DFT results

Q: What does r2SCAN give for the (103) surface of berthierite (FeSb₂S₄) (S-terminated, with Fe₂SbS beneath, from the bulk band edges)?
A: The ionization energy is 4.84 eV.

Task: estimate the r2SCAN with HSE06 band edges result for Hᵢ in cubic RuTe₂ (in the growth limit that most favours this defect).
Answer: defect formation enthalpy with the Fermi energy at midgap 0.65 eV

Q: What does r2SCAN give for the (101) surface of SrAl4 [I4/mmm] (ending in Sr over Al)?
A: The WF is 2.17 eV.
Experiment gives SrAl4 (body-centred tetragonal, I4/mmm) a work function of 3.05 eV (film, (001) face, UPS secondary electron cutoff).

Task: estimate the r2SCAN+rVV10 with HSE06 band edges result for Be_{Al} in Al₂MgS₄ [R3̄m, #166] (remark: further charges may be stable).
Answer: number of unpaired spins in charge state 0 1 and number of unpaired spins in charge state -1 0.00

Task: estimate the r2SCAN result for the (010) surface of La6Ir2O [P21/c] (ending in La over La and Ir).
Answer: surface relaxation Δz of the outer La atoms (relative to the slab center, outward positive) -0.21 angstrom

Task: estimate the r2SCAN with HSE06 band edges result for V_{O} in LuRbO₂ [R3̄m, #166] (remark: further charges may be stable).
Answer: PL band width W(300 K) for electron capture by the +2 state 0.53 eV

Q: What does r2SCAN+rVV10 give for P₂TeSe₆ [R3, #146]?
A: The E_exfol is 16.5 meV/Å^2, the E_exf per atom is 66 meV atom⁻¹ and the single-layer ionization energy (IE) is 5.99 eV.

Q: What does r2SCAN give for NaV₃P₃O₁₂ [Ima2, #46]?
A: The E_hull is 0.0 meV atom⁻¹, the cohesive energy per atom is 5.67 eV/atom and the D_calc is 3.42 g cm⁻³.

Q: What does HSE06 give for Biᵢ in InBi₃O₆ [R3̄, #148]?
A: The (5+/3+) defect level above the top of the valence band is 0.94 eV, the (5+/3+) defect level below the bottom of the conduction band is 2.44 eV, the (3+/+) defect level above the top of the valence band is 1.98 eV and the (3+/+) defect level below the bottom of the conduction band is 1.40 eV.

Q: What does r2SCAN give for the (100) surface of RhMnZrHf [P4mm, #99] (terminated by a half-occupied layer of HfZr, with MnRh beneath)?
A: The surface relaxation Δz of the outer Hf atoms (relative to the slab center, outward positive) is -0.17 angstrom and the surface relaxation Δz of the outer Zr atoms (relative to the slab center, outward positive) is -0.14 angstrom.

Q: What does r2SCAN give for the (100) surface of brannerite-type ZnV2O6 [C2/m] (ending in half a plane of Zn over O)?
A: The half the trace of the surface stress tensor (tensile positive) is -2.2 N/m.

Q: What does HSE06 give for a vacancy of Si next to interstitial H in alpha-quartz SiO2 [P3221] (remark: v_Si–H_i(-3) may not be converged; the host may rearrange around v_Si(-2))?
A: The pairing energy for (V_{Si}-Hᵢ)′′′ from V_{Si}′′ + Hᵢ′ (positive if bound) is 5.94 eV.

Q: What does r2SCAN give for the (110) surface of chalcopyrite MgSiP₂ [I4̄2d, #122] (P-terminated, with MgSi beneath, from the bulk band edges)?
A: The ionization energy is 5.64 eV.

Task: estimate the r2SCAN result for the (001) surface of Al₈NiHf₂ [P4/mmm, #123] (terminated by 2 Al, with Ni beneath and, on the other side, HfAl-terminated, with 2 Al and HfAl beneath).
Answer: mean surface excess energy per unit area 1.61 J/m² and mean surface stress (f_xx + f_yy)/2 (tension positive) 2.6 N/m

Task: estimate the r2SCAN result for the (101) surface of Cu₂Sr₅O₈ [I4/mmm, #139] (terminated by a half-occupied layer of O, with 2 Sr beneath, from the bulk band edges).
Answer: ionization energy 5.07 eV

Q: What does r2SCAN give for the (010) surface of BiNbO4 [Cmc21] (ending in O over Bi)?
A: The computed surface gap is 2.76 eV.

Task: estimate the HSE06 result for Te on Sb's site in HgGa4Sb4Te [R3m] (site 3a at 0 0 0.05).
Answer: (+/0) defect level above the top of the valence band 0.57 eV and (+/0) defect level below the bottom of the conduction band 0.00 eV

Task: estimate the r2SCAN result for the (001) surface of Ti₄O₅ [I4/m, #87] (Ti₄O₅-terminated, with Ti₄O₅ beneath).
Answer: half the trace of the surface stress tensor (tensile positive) 3.1 N/m

Task: estimate the r2SCAN+rVV10 result for the (101) surface of C₂H₂F₃KO₄S [P2₁/c, #14] (terminated by F (out of KHSF), with C (out of COF), a half-occupied layer of F, OF (out of COF), H, C, 2 O, O, KHSF, KHS (out of KHSF) and O beneath).
Answer: computed surface gap 6.28 eV

Q: What does r2SCAN+U give for the (010) surface of MoHf₂O₆ [P1̄, #2] (Hf-terminated, with O beneath)?
A: The sphere-integrated magnetic moment of the topmost molybdenum atoms is 0.99 Bohr magnetons.

Task: estimate the r2SCAN result for the (001) surface of Sc₆CP₂Se₃ [C2/m, #12] (terminated by a half-occupied layer of P, with Sc beneath).
Answer: mean surface excess energy per unit area 1.48 J/m² and mean surface stress (f_xx + f_yy)/2 (tension positive) 1.0 N/m

Q: What does r2SCAN with HSE06 band edges give for V_{O} in Mg₂Te₂O₇ [Cm, #8] (crystallographic site 4b, atomic coordinates (0.39, 0.19, 0.68)) (remark: further charges may be stable; From another starting structure this defect rearranged the whole cell, so a lower form exists, its energies are upper limits, and its levels may be wrong)?
A: The zero-phonon energy for electron capture at a centre of charge +2 is 2.25 eV, the lattice relaxation energy for electron capture by the +2 charge state is 1.43 eV, the mean phonon energy E_ph for capture of an electron by the +2 charge state is 40 meV, the lower-bound Huang-Rhys factor for capture of an electron by the defect with charge +2 is 35.5, the classical NMP barrier (e⁻ capture, initial charge state +2) is 0.12 eV and the photoluminescence peak energy for radiative recombination of a conduction-band electron with the defect in charge state +2 is 0.82 eV.

Task: estimate the DD-RSH-CAM result for Hᵢ in Zn₂SrAs₂ [P3̄m1, #164].
Answer: (+/-) defect level above the top of the valence band 0.56 eV and (+/-) defect level below the bottom of the conduction band 0.76 eV

Task: estimate the r2SCAN with HSE06 band edges result for As vacancy in Na3Cd2AsO6 [C2/m].
Answer: number of unpaired spins in charge state +1 2, number of unpaired spins in charge state 0 1, number of unpaired spins in charge state -1 0.00, number of unpaired spins in charge state -2 1, number of unpaired spins in charge state -3 2 and number of unpaired spins in charge state -4 1